Calculated properties

Within LDA, orthorhombic Ta₂WCN₂ (Amm2) is found to have a V/N of 11.0 Å³ per atom.
GaAlO3 (R32) was studied in PBE+D3(BJ), where its V/N equals 9.3 Å³ per atom.
Within PBEsol, lonsdaleite germanium is found to have a V/N of 22.9 Å³ per atom. Experimentally, Ge (Fd-3m) has a volume of 22.64 Å³/atom (298 K, diffraction).
trigonal ordered K₀.₅Na₂.₅Sb (P3m1) was studied in PET-OMAD-S (machine-learned potential), where its V/N equals 30.9 Å³ per atom.